Computed values

InGaAsSb [P2221], Bi substituting for Sb, 1 in 8 | DFT-HSE06 | calculated E_LUMO − E_HOMO: 0.039 eV
Mn2CoAl [F-43m], Si substituting for Al, 1 in 8 | B1WC | calculated E_LUMO − E_HOMO: 0.000 eV | net spin magnetic moment per cell: 65 μB | highest spin moment of any atom: 3.695 μB
rock-salt PbSe [Fm-3m], Pt substituting for Pb, 6.25% Pt | SCAN | calculated E_LUMO − E_HOMO: 0.000 eV
Pb₅GaSTe₅ [#1], close pair | vdW-DF2 | calculated E_LUMO − E_HOMO: 0.039 eV
Cu2HgSnS4 [I-42m], Pt substituting for Cu, 1 in 10 | DFT-PBEsol | calculated E_LUMO − E_HOMO: 0.000 eV
ScSb5Se3Te6 [P1], neutral Te-on-Sb antisite (site 2 of 5), 30-atom cell | r2SCAN+D3(BJ) | calculated E_LUMO − E_HOMO: 0.000 eV
L12 SnPd₃, Mo_Sn, 1 in 8 | r2SCAN0 | calculated E_LUMO − E_HOMO: 0.000 eV | highest spin moment of any atom: 1.864 μB
Sb4Te2Se [C2/m], neutral Te vacancy (site 1 of 2), 42-atom cell | HSE06+D3(BJ) | calculated E_LUMO − E_HOMO: 0.000 eV
Ba5Cr5O14 [P-3m1] | PBEsol0 (remark: not the ground state) | calculated E_LUMO − E_HOMO: 2.530 eV | highest spin moment of any atom: 2.502 μB [observed: ordered moment 0.9 μB (5-layer polytype, for Cr, 5 K, neutron powder diffraction)]
rubidium vanadium arsenide Rb₂VAs₂ [#72] | DFT-PBEsol (remark: doubtful: it relaxed to a cell whose proportions differ from the given one's by over 8%) | calculated E_LUMO − E_HOMO: 0.000 eV
MgAuF5 [P-1], neutral F vacancy (site 2 of 3), 28-atom cell | DSH | calculated E_LUMO − E_HOMO: 6.231 eV | net spin magnetic moment per cell: 1 μB | highest spin moment of any atom: 0.585 μB
Al₃InN₃P [#6], As_P, 1 in 4 | DFT-PBEsol (remark: doubtful: the k-points may have missed a band edge, or a crossing of bands) | calculated E_LUMO − E_HOMO: 0.101 eV
CuBi3O6 [P2/m], neutral Li interstitial, 40-atom cell | DFT-HSE06 | calculated E_LUMO − E_HOMO: 0.000 eV
Zn₂Hg₂STe₃ [#8], Sb_Zn (next to 4 Te), 1 in 8 | DFT-HSE06 | calculated E_LUMO − E_HOMO: 0.000 eV
CsClF₂ [#12], Clᵢ⁰, 32-atom cell | PBE0 | calculated E_LUMO − E_HOMO: 3.266 eV | net spin magnetic moment per cell: 1 μB | highest spin moment of any atom: 0.580 μB
Sr5Sn3 [Fmmm] | SCAN+rVV10 | calculated E_LUMO − E_HOMO: 0.000 eV